crystal	space group	case	method	remark	result	experiment
monoclinic ordered Hf0.5Ti0.5O2	Pc, monoclinic	-0.5% uniaxial strain parallel to [100]	PBE	doubtful	directionally averaged hole effective mass (harmonic mean) 2.702 m_0	-
MgCdS2	P3m1	+3% uniaxial strain along [11-20]	PBE	-	a-axis lattice constant 4.107 Å; c-axis lattice parameter 6.612 Å; crystal density 3.382 g/cm3; average nearest-neighbour interatomic distance 2.495 Å; shortest S nearest-neighbour distance 2.473 Å; longest S–X distance (X = first-shell neighbor) 2.565 Å	-
cubic intermetallic MgNi2Ga	Fm-3m, cubic	-	LDA	-	volume 12 A^3/atom	-
monoclinic ruthenium manganese oxide RuMn3O8	Pm, monoclinic	-0.8% uniaxial strain parallel to [100]	MS2	not the ground state	calculated electronic band gap 0.0 eV	-
orthorhombic Ga3AlP3As	Amm2, orthorhombic	+2.4% uniaxial strain parallel to [100]	PBE	-	calculated lowest direct band-gap energy E_dir 1.087 eV	-
anti-CdCl2-type dicesium oxide	R-3m, rhombohedral	-	r2SCAN	-	a-axis lattice constant 4.188 Å; c-axis lattice parameter 20.29 Å; crystal density 4.556 g/cm3; average nearest-neighbour interatomic distance 2.851 Å; shortest Cs nearest-neighbour distance 2.851 Å; longest Cs–X distance (X = first-shell neighbor) 2.851 Å	a = 4.256, c = 18.99 Å (X-ray powder diffraction), density 4.65 g/cm³
corundum divanadium trioxide	R-3c, rhombohedral	-	LDA	-	largest atomic spin magnetic moment 1.087 μB	ordered moment 1.2 μB (for V)
Co2CrSi	Fm-3m	-	LDA	doubtful	electronic density of states near the Fermi level (within about 0.2 eV) 0.747 states/eV per atom; average Fermi velocity 1.652 10⁵ m/s; spin polarisation in the vicinity of the Fermi level 55.37 %	-
orthorhombic intermetallic MnFeIrNi5	Pmm2, orthorhombic	-	PBEsol	-	volume 11 A^3/atom	-
La2CuAl	P4/mmm	-	MACE-MPA-0 (machine-learned potential)	-	volume 26 A^3/atom	-
tetragonal lead zirconium hafnium oxide Pb2ZrHfO6	P4/mmm, tetragonal	cell parameters taken from Pb2ZrTiO6	PBEsol	-	calculated lowest direct band-gap energy E_dir 2.288 eV	-
tetragonal HfZrAs3Se	P4mm, tetragonal	-	r2SCAN	-	calculated electronic band gap 0.0 eV	-
SnSSe	P2/m	+2% uniaxial strain along [001]	PBE+D3(BJ)	-	volume 24 A^3/atom	-
orthorhombic Ga3P2As	Imm2, orthorhombic	-	PBE	-	shear sound speed (polycrystalline) 3.282 km s⁻¹; Debye characteristic temperature from elastic data 387.6 K	-
monoclinic intermetallic Hf4AuCuAl6	C2/m, monoclinic	-	PBEsol	-	volume 17 A^3/atom	-
tetragonal yttrium indium nitride YInN2	P4/nmm, tetragonal	cell parameters taken from ScInN2	PBE	-	average nearest-neighbour interatomic distance 2.266 Å; Y-site bond length averaged over the 6 nearest neighbours 2.319 Å	-
rock-salt rubidium iodide	-	under 3 GPa	GW (G0W0@PBE)	-	calculated electronic band gap 6.2 eV	RbI (rocksalt, Fm-3m) at ambient pressure: band gap 6.1 eV
monoclinic lanthanum yttrium lutetium oxide La2YLuO6	Pm, monoclinic	(100) biaxial strain, ε = -1.6%	PBE	doubtful	directionally averaged hole effective mass (harmonic mean) 3.350 m_0	-
tetragonal cesium copper bismuth fluoride Cs2CuBiF6	P4/mmm, tetragonal	-	PBEsol	-	volume 20 A^3/atom	-
orthorhombic intermetallic RuCuAl2	Cmme, orthorhombic	+1.2% uniaxial strain parallel to [100]	r2SCAN	-	volume 13 A^3/atom	-
hexagonal tantalum zirconium nitride TaZrN2	P-6m2, hexagonal	-	PET-OMat-S (machine-learned potential)	-	lowest Γ-point phonon frequency excluding acoustic modes (imaginary reported as negative) 143.7 cm-1	-
Ba2PbTiO6	Fm-3m	-	PBE	-	arithmetic mean of the Voigt and Reuss shear moduli 77.75 GPa; Hill Young's modulus E_H 194.6 GPa; elastic modulus C11 235.4 GPa; elastic modulus C12 78.16 GPa; elastic modulus C44 77.16 GPa	-
cubic vanadium cobalt silicide V3Co2Si	Fd-3m, cubic	-	PBE	-	magnetic moment per atom 0.0 μB/atom	-
orthorhombic barium strontium tantalum oxide BaSr2Ta3O9	Cmmm, orthorhombic	-	TPSS	-	electronic density of states near the Fermi level (within about 0.4 eV) 0.232 states/eV per atom	-
hexagonal zinc vanadium nitride Zn3VN3	P63/mmc, hexagonal	-	PBEsol	-	formation enthalpy -0.3 eV per atom	-
rhombohedral Sn2O3H2	R-3, rhombohedral	-	PBE0@PBE	doubtful: the cells may differ in a second way, such as a distortion that only some of them made, so their differences needn't come from the stated change	calculated electronic band gap 3.3 eV	-
trigonal Zn3S2Te	P3m1, trigonal	-	PET-OMAD-S (machine-learned potential)	-	volume 22 A^3/atom	-
monoclinic yttrium scandium gallium nitride YSc2GaN4	Cm, monoclinic	under 16 GPa	PBEsol	-	longest Sc–X distance (X = first-shell neighbor) 2.289 Å; relative change in volume ΔV/V_0 -7.322 %	-
trigonal hafnium tin oxide HfSnO2	P321, trigonal	-	PBEsol	-	volume 16 A^3/atom	-
LuYAl2O6	Fm-3m	at 8 GPa	PBEsol	-	volume 9 A^3/atom	-
Ti3Co3Ge2Si	P-6	+1% biaxial strain in the (0001) plane	PBEsol	-	ε_zz (z normal to the (0001) plane) -1.014 %	-
tetragonal intermetallic RuNiGa2	P4/mmm, tetragonal	-	PBEsol	doubtful: it includes the strain energy of another functional's geometry	formation enthalpy -0.4 eV per atom	-